Computed values

| Compound | Space group | Case | experiment | Theory | Result |
|---|---|---|---|---|---|
| GaIn3Se4 | - | 2D slab, +4% biaxial strain in its plane | - | PET-OMat-S (machine-learned potential) | strain energy 21.67 meV per atom; average in-plane stress (tensile positive) 2.271 N/m |
| SnTiPb2O6 | Amm2 | +4.5% shear strain between [001] and [010] | - | PBE | average nearest-neighbor distance 2.048 Å; minimum first-shell coordination distance d_min of Ti 1.776 Å; first-shell Ti bond distance (max.) 2.036 Å |
| Sn5Ge11 | Pm | +1.6% biaxial strain in the (001) plane | - | r²SCAN | unit-cell edge length a 7.416 Å; lattice constant b 4.281 Å; c-axis length 13.75 Å; calculated density 5.295 g/cm^3; average nearest-neighbor distance 2.535 Å; minimum first-shell coordination distance d_min of Ge 2.457 Å |
| rock-salt SrS | - | - | formation enthalpy -472.4 kJ/mol (298 K) | LAK | enthalpy of formation -2.49 eV per atom |
| Sr2CaMoO6 | Fm-3m | at 4.5 GPa | Sr2CaMoO6 (P21/c) at ambient pressure: optical gap 2.7 eV (at room temperature, from the onset of optical absorption) | PBE0@PBE | calculated energy gap 4.60 eV |
| Bi2NbTa | Cm | - | - | PBE | enthalpy of formation 0.47 eV per atom |
| Mo2ZrO8 | P-3m1 | +1.5% biaxial strain in the (0001) plane, other dimensions held | - | HSE06@PBE | calculated E_g (direct) 4.955 eV |
| Al2NiRu | P4/mmm | - | - | LDA | unit-cell edge length a 2.952 Å; c-axis length 5.627 Å; calculated density 7.239 g/cm^3; average nearest-neighbor distance 2.514 Å |
| InAlSb2 | Cm | +2% uniaxial strain along [001] | - | PBEsol | hole effective mass (harmonic mean over directions) 0.087 m₀; strain energy 2.168 meV per atom; tension-positive uniaxial stress 1.107 GPa |
| Fe2Sr2O5 | Ima2 | spins alternating (100) planes | - | PBE | magnetization M 0.06 μB per atom |
| Mo2W2S3Te5 | Pm | -1.5% uniaxial strain along [100] | - | HSE06@PBE | calculated E_g (direct) 1.383 eV |
| NbScO4 | Cmmm | +0.75% uniaxial strain along [100] | - | PBE | lowest optical-branch frequency at the BZ center (negative for an imaginary mode) -141.2 cm^-1 |